Crystal	Space group	System	Method	Remark	Result	expt.
Zn7S4Te3	R3m	In substituting for Zn (site 7 of 7), 1 in 21	r²SCAN	-	unit-cell parameter a 4.033 Å; unit-cell parameter c 70.02 Å; average of the 4 shortest interatomic distances from the doping site 2.835 Å; relative change in mean atomic volume 0.934 %	-
Al₃Cu₂Rh	P4/mmm	-	r2SCAN-L	-	density of electronic states g(E) within roughly 0.4 eV on either side of the Fermi level 0.329 states/eV per atom	-
BaZrO3	I4/mcm	Ti substituting for Ba, 1 in 6	r²SCAN	-	net spin magnetic moment per cell 2 Bohr magnetons; largest atomic spin magnetic moment 1.207 Bohr magnetons	-
ScNbRuRh	F-43m	neutral Ru-on-Sc antisite, 32-atom cell, from the pure elements	r2SCAN+SOC	-	formation energy E_f 1.79 eV	-
Pb₃S₂Se	P4/mmm	-	r²SCAN	-	unit-cell parameter a 4.282 Å; unit-cell parameter c 18.10 Å	-
stannite-type CdCu₂GeTe₄	-	Ca replacing Cu, 1/8 substitution	HSE	doubtful	computed largest spacing between adjacent energy levels near the Fermi level 0.537 eV	-
ordered Cs₀.₈₇₅Na₀.₁₂₅Te	Cm	-	GGA-PBEsol	-	atomic volume 41.6 Å^3/atom	-
Au₉Mg₂(001) surface	C2/m	thickness t = 18.7 Å	GGA-PBEsol	-	surface energy γ 1.28 J/m²	-
Cd₂Cs₂SPo₂	C2/m	neutral S self-interstitial, relative to the pure elements, supercell of 28 atoms	r²SCAN	-	formation energy E_f 0.52 eV	-
nickel monoaluminide	P3m1	Fe replacing Ni (site 2 of 3), 16.7% Fe substitution	rSCAN	-	density of electronic states g(E) within roughly 0.4 eV on either side of the Fermi level 0.572 states/eV per atom; near-E_F spin polarization -18.27 %; net spin magnetic moment per cell 3.035 Bohr magnetons; largest atomic spin magnetic moment 2.798 Bohr magnetons	-
Ga₃NiRh₂	P4/mmm	-	HSEsol	-	density of electronic states g(E) within roughly 0.4 eV on either side of the Fermi level 0.306 states/eV per atom	-
Al₄Ga₄As₇Sb	Cm	neutral missing As atom (site 1 of 7), simulation box of 32 atoms	GGA-PBEsol	-	computed energy of the lowest unoccupied state relative to the highest occupied state 0.000 eV	-
Hf4VGa3	I4/mcm	-	GGA-PBEsol	-	density of electronic states g(E) within roughly 0.4 eV on either side of the Fermi level 0.955 states/eV per atom; Hill-averaged shear modulus G_H 59.97 GPa; VRH-averaged elastic modulus E 156.7 GPa; elastic constant C11 233.5 GPa; elastic constant C12 111.2 GPa; elastic constant C13 75.76 GPa	-
ilmenite NiTiO3	R-3	Al substituting for Ti, 1 in 8	HSE	not the ground state; doubtful: it includes the strain energy of another functional's geometry	energy of substitution 3.56 eV	-
Mo₄W₂Ta(010) surface	Cm	thickness t = 4.7 Å	r²SCAN	-	electron work function 3.85 eV	-
Nb3WV2C6	Pm	neutral Nb vacancy (site 2 of 3), 24-atom cell	v2-sregTM	-	density of electronic states g(E) within roughly 0.4 eV on either side of the Fermi level 0.385 states/eV per atom	-
ScAu2Zn	Fm-3m	(110) surface, 4.6 Å film	GGA-PBEsol	-	surface energy γ 1.17 J/m²	-
NiFeCo₂	Pmm2	-	PBEsol+DMFT	-	computed E_g 0.00 eV	-
W3CoB3	Cmcm	-	r²SCAN	-	unit-cell parameter a 3.167 Å; cell parameter along the b axis 8.412 Å; unit-cell parameter c 10.73 Å	a = 3.173, b = 8.422, c = 10.728 Å (diffraction, on the paper's own axes)
Zn₄AgCu₂	C2/m	-	WC	-	computed E_g 0.00 eV	-
VNa₂KO₄(100) surface	I-42m	thickness t = 11.5 Å	HSE03	-	computed E_g 4.83 eV	-
Nb₂TaKRb₂O₉	P3m1	-	N12	-	average ε_∞ 4.982; polarization-averaged long-wavelength refractive index 2.232; signed birefringence (n_ε − n_ω) -0.111	-
NiHf₄Ge(100) surface	I422	thickness t = 9.7 Å	r²SCAN	-	electron work function 3.05 eV	-
SnTaTi₂	P4₂/mmc	Zr replacing Ti, 1/16 substitution	GGA-PBEsol	-	density of electronic states g(E) within roughly 0.4 eV on either side of the Fermi level 1.375 states/eV per atom	-
Fe₃Ti₂As₂	R3m	-	GGA-PBEsol	-	enthalpy of formation -0.62 eV/atom	-
niobium(IV) selenide	P6₃/mmc	-	TPSS	-	density of electronic states g(E) within roughly 0.4 eV on either side of the Fermi level 0.619 states/eV per atom	-
Cu₃Co₂Zr₃	P31m	neutral missing Zr atom, relative to the pure elements, supercell of 24 atoms	rev-vdW-DF2	doubtful: it includes the strain energy of another functional's geometry	formation energy E_f 3.48 eV	-
RuK₂Br₆	Fm-3m	neutral K self-interstitial, simulation box of 36 atoms	r²SCAN	-	density of electronic states g(E) within roughly 0.4 eV on either side of the Fermi level 0.348 states/eV per atom; near-E_F spin polarization -98.06 %; net spin magnetic moment per cell 7 Bohr magnetons; largest atomic spin magnetic moment 1.362 Bohr magnetons	-
PtNiCo₂B₄	Cm	-	SG4	-	atomic volume 8.4 Å^3/atom	-
3R beta-CuCNS	R3m	Ru replacing Cu, 1/8 substitution	MS0	doubtful: it includes the strain energy of another functional's geometry	energy of substitution 2.33 eV	-
Cu4Zn2Sn2SeS3Te4	Cm	-	HSE03	-	computed E_g 0.15 eV	-
LaRhGa4SiGe	P4mm	-	HISS	-	transverse acoustic velocity v_T in polycrystalline form 2.346 km s⁻¹; Debye temperature Θ_D from the average sound velocity 296.9 K	-